Simulation summary

We ran PBEsol on Ag2PbSiTe4 (space group I-42m, no. 121) and found that its volume is 32 Å³/atom.
When In2Al2PSb3 (space group R3m, no. 160) is calculated with r2SCAN, the volume is 30 Å³/atom.
We ran PBEsol on RbBeP (space group P63/mmc, no. 194) and found that its volume is 22 Å³/atom.
In experiments on NO2 (P21/c) at ambient pressure, the volume is 13.54 Å³/atom (228 K, diffraction). We ran PBEsol+D3 on monoclinic nitrogen dioxide (under an applied pressure of 2 GPa) and found that its volume is 11 Å³/atom.